Simulation summary

formula & space group & system & method & remark & result & observed \\
\hline
Na$_3$MnNi$_2$O$_6$ & C2/m & - & PBE+U & - & magnetization M 0.00 μ_B/atom & - \\
rutile hafnium(IV) oxide & - & - & PET-MAD-S 1.6+D3(BJ) (machine-learned potential) & - & average volume per atom 12.5 A^3/atom & HfO2 (P21/c): volume 11.53 Å³/atom (diffraction) \\
LaPd$_2$P$_2$ & I4/mmm & +1.2% biaxial strain in the (001) plane & DFT-PBEsol & - & strain perpendicular to the (001) plane -1.264 % & - \\
Li2PbZrSe4 & Pmm2 & - & DFT-PBEsol & doubtful: the gap is so narrow that the bands may be inverted & electron effective mass 0.59 mₑ & - \\
MnNiSSe & Pmc2$_1$ & +0.5% uniaxial strain along [100] & DFT (LDA) & - & average volume per atom 16.5 A^3/atom & - \\
HfZrSe$_4$ & C2/m & +1.5% biaxial strain in the (100) plane & HSE06@PBE & doubtful: the step to a band edge, which was taken from another method's bands, may not hold here & calculated E$_{gap}$ 0.98 eV & - \\
HgSn$_2$ZnO$_4$ & Imm2 & at 3 GPa & rev-vdW-DF2 & doubtful: the gap is so narrow that the bands may be crossed or inverted & calculated lowest direct bandgap 0.334 eV & - \\
Zr2Hf3N5 & I4/mmm & - & PET-OMat-S (machine-learned potential) & - & lowest q = 0 optical phonon frequency ν$_{opt}$ (minus sign if imaginary) 86.34 cm^-1 & - \\
ZrMoN$_2$ & P$\bar{3}$m1 & -1.5% biaxial strain in the (0001) plane & PET-OMAD-S (machine-learned potential) & - & average volume per atom 10.6 A^3/atom & - \\
Ba$_2$Cu$_2$PSb & P$\bar{6}$m2 & +1% biaxial strain in the (0001) plane & DFT-PBEsol & - & strain perpendicular to the (0001) plane -0.956 % & - \\
RhPd2 & C2/m & -2.25% uniaxial strain along [100] & DFT-PBE & - & DOS near E$_F$ (about ±0.2 eV) 1.938 states/eV per atom; E$_{strained}$ − E$_{unstrained}$ 4.565 meV atom⁻¹; uniaxial stress (tension positive) -4.720 GPa & - \\
HfSiC2 & P63mc & - & DFT-PBEsol & - & compression modulus 174 GPa & - \\